DFT results

With DFT-LDA, we obtain for CuAu-ordered AlGaAs2 (space group P-4m2) a frequency of the lowest Γ-point optical mode (negative values denote imaginary frequencies) of 84.26 cm-1.
With SevenNet-0 (machine-learned potential), we obtain for AgNiCu$_2$ (space group Cm) an E$_{form}$ of 0.1 eV atom⁻¹.
Calculations on AlB$_5$N$_6$ (space group R32) (+1.6% strain applied along the [11-20] axis) with PBE+D3(BJ) yield a unit cell dimension a of 4.528 angstrom, a unit-cell edge length c of 19.29 angstrom, a mass density of 2.377 g/cc, a mean nearest-neighbour distance of 1.490 angstrom, a shortest B–X distance (X in the first shell) of 1.415 angstrom and a longest B–neighbour distance in the first coordination sphere of 1.532 angstrom.
With WC, we obtain for CaCuSe$_2$ (space group P4/mmm) a volume per atom of 22 Å3/atom.
Calculations on GaScO$_3$ (space group R-3) (+1.5% [11-20] uniaxial strain, lateral dimensions fixed) with DFT (PBEsol) yield a calculated direct gap E$_g$,dir of 4.314 eV.
With DFT (r2SCAN), we obtain for ordered Cs$_{0.5}$Rb$_{1.5}$VF$_6$ (space group P-4m2) a largest on-site spin moment of 0.960 μB.
With DFT (r2SCAN), we obtain for TiVO$_4$ (space group P2$_1$/c) (under biaxial strain of -1.5% in the (001) plane, other dimensions fixed) a near-Fermi-level density of states (DOS, window half-width ≈ 0.4 eV) of 0.222 states/eV per atom, a spin polarization P close to the Fermi level of 99.73 %, a largest on-site spin moment of 0.990 μB, an E$_{strain}$ of 8.892 meV/atom and a mean biaxial stress (tension positive) of -9.057 GPa.
With BLYP, we obtain for K$_2$PbCuI$_6$ (space group Fm-3m) (remark: doubtful) a near-Fermi-level density of states (DOS, window half-width ≈ 0.2 eV) of 0.338 states/eV per atom.
With DFT-LDA, we obtain for NbMoSn$_2$S$_8$ (space group Pmm2) (under biaxial strain of +2.25% in the (010) plane, other dimensions fixed) (remark: doubtful: it includes the strain energy of another functional's geometry) an E$_{strain}$ of 14.57 meV/atom.
With PBE+U, we obtain for CaLaFe$_3$O$_7$ (space group Cmm2) a unit cell dimension a of 11.31 angstrom, a b of 11.57 angstrom and a unit-cell edge length c of 5.371 angstrom.
Calculations on ordered PbZr$_{0.5}$Ti$_{0.5}$O$_3$ (space group Pmm2) with DFT (PBE) yield a calculated direct gap E$_g$,dir of 2.439 eV.
Calculations on rutile-type ruthenium oxide (ε$_{biax}$ = -1.2% in the (001) plane) with DFT (PBEsol) yield a volume per atom of 10 Å3/atom. As measured, unstrained RuO2 (P42/mnm) has a volume of 10.46 Å³/atom (diffraction).